1. In3La (Pm-3m): PBEsol density of states within about 0.4 eV of the Fermi energy 0.450 states/eV per atom
2. Ni2In3 (P-3m1): LDA density of states within about 0.2 eV of the Fermi energy 0.321 states/eV per atom
3. In2Ru (Fddd), neutral missing ruthenium atom, In-rich environment, 24 atoms per supercell: r2SCAN (remark: doubtful: it includes the strain energy of another functional's geometry) formation energy 0.93 eV
4. cubic vacancy-ordered double perovskite rubidium hexaiodostannate: PBEsol (remark: doubtful) shear modulus (VRH average) 2.57 GPa, aggregate Young's modulus Y (VRH) 7.20 GPa, elastic constant C11 12.62 GPa, elastic constant C12 12.30 GPa, elastic constant C44 7.78 GPa, Hill-averaged Poisson ratio 0.403
5. AlInZnS4 (11-20) surface (R3m), 7.9-Å-thick slab: HSE06 calculated bandgap 2.46 eV
6. PtPdGeSi (Pmc21), neutral Pd vacancy, 32-atom cell: PBE mean outward relaxation of the nearest neighbours around the defect -0.084 Å, largest atomic shift in the host crystal 0.283 Å
7. ordered Hf0.25Zr0.5Ti0.25O2 (Pm), chlorine at the oxygen position (site 6 of 8), 1 out of 16: PBEsol (remark: doubtful: the moment doesn't fit the electron count, so bands are partly filled on this k-mesh) calculated width of the largest electronic gap close to E_F 3.579 eV, calculated E_LUMO − E_HOMO 0.000 eV
8. Ta3Nb4VN8 (Cm): MACE-MPA-0 (machine-learned potential) formation enthalpy -1.04 eV/atom
9. ScBAs2 (Cm): r2SCAN density of states within about 0.4 eV of the Fermi energy 0.220 states/eV per atom
10. CoFe3 (0 1 0) surface (Cmmm), 4.0-Å-thick slab: PBE E_surf 2.31 J m-2
11. gamma-triphosphorus pentanitride (1 0 0) surface, 5.2-Å-thick slab: HSE06 calculated direct gap E_g,dir 0.436 eV
12. Pt2Mo-type Ni2V (0 0 1) surface (Immm), 15.0-Å-thick slab: PBE (remark: doubtful: it includes the strain energy of another functional's geometry) E_surf 2.67 J m-2
13. ordered SnSe0.5Te0.5 (R-3m), neutral missing selenium atom, supercell of 28 atoms: PBEsol largest atomic spin magnetic moment 0.004 Bohr magnetons
14. PTaC2 (R3m): rev-vdW-DF2 (remark: doubtful: it includes the strain energy of another functional's geometry) formation enthalpy 0.35 eV/atom
15. SnAl4O8 (C2/m), neutral missing aluminum atom (4-fold site), pure-element reservoirs, 39-atom supercell: PBE+D3 (remark: doubtful: it includes the strain energy of another functional's geometry) formation energy 12.17 eV
16. In2Au, (111) thin film, ~11 Å thick: PBEsol WF 4.16 eV
17. Ga3AsSb2 (P3m1): PBE density of states within about 0.4 eV of the Fermi energy 0.052 states/eV per atom
18. PtGe4 (P4/nbm): PET-MAD-S 1.6 (machine-learned potential) shear modulus (VRH average) 35.82 GPa, aggregate Young's modulus Y (VRH) 93.65 GPa, elastic constant C11 137.1 GPa, elastic constant C12 60.86 GPa, elastic constant C13 56.03 GPa, elastic constant C33 113.3 GPa
19. nickel orthotellurate (R3): r2SCAN (remark: not the ground state) largest atomic spin magnetic moment 1.653 Bohr magnetons [experimental value: ordered moment 1.93 μB (for Ni, taken as equal on the three Ni sites, at 1.5 K, by neutron diffraction, on a powder)]
20. MgZn3O4 (P3m1), Ag substituting for Mg, 1 in 4: PET-OMat-S (machine-learned potential) substitutional energy 6.07 eV
21. Ni5Y (P6/mmm), calcium at the yttrium position, 1 out of 6: PBE substitutional energy 1.28 eV
22. rubidium fluoride (0 0 1) surface (Fm-3m), 8.2-Å-thick slab: HSE06@PBE electron affinity 0.65 eV
23. SnIn3 (I4/mmm): MACE-MPA-0 (machine-learned potential) shear modulus (VRH average) 4.05 GPa, aggregate Young's modulus Y (VRH) 11.68 GPa, highest zone-center phonon frequency of the computed cell 104.8 1/cm, Hill-averaged Poisson ratio 0.442
24. HfZr2CN2 (Immm), (010) surface, 9.2 Å film: WC WF 2.40 eV
25. AlN (Fm-3m), C substituting for N, 3.7% C: PBEsol (remark: doubtful: the moment doesn't fit the electron count, so bands are partly filled on this k-mesh) net spin magnetisation per cell 0.778 Bohr magnetons, largest atomic spin magnetic moment 0.194 Bohr magnetons
26. bismuth telluride (R-3m), nanosheet, 1 monolayer: r²SCAN+rVV10 energy of cleavage 0.29 J m-2
27. Ti2LaKO6 (Amm2), neutral missing potassium atom, pure-element reservoirs, 40-atom supercell: MACE-MPA-0+D3(BJ) (machine-learned potential) formation energy 3.87 eV
28. Hf4CP4 (I4/mmm): PBEsol (remark: doubtful: the cell is unstable against strain in DFT) elastic constant C11 122.5 GPa, elastic constant C12 143.1 GPa, elastic constant C13 69.21 GPa, elastic constant C33 104.8 GPa, elastic constant C44 -70.81 GPa
29. Na2NiCl4 (Pbam): PBE hole effective mass m_h* harmonically averaged over directions 2.317 m0, largest atomic spin magnetic moment 1.487 Bohr magnetons
30. gallium(III) sulfide (1 0 0) surface (Imm2), 7.3-Å-thick slab: HSE06 calculated direct gap E_g,dir 3.494 eV [experimental value: bulk Ga2S3 (Cc): band gap 3.2 eV]
31. InAlNSb (P3m1), (11-20) surface, 9.7 Å film: PBE WF 4.31 eV
32. Ge2SiN4 (I-42d), carbon at the nitrogen position, 1 out of 16: HSE06@PBE calculated E_LUMO − E_HOMO 2.256 eV, net spin magnetisation per cell 1 Bohr magnetons, largest atomic spin magnetic moment 0.232 Bohr magnetons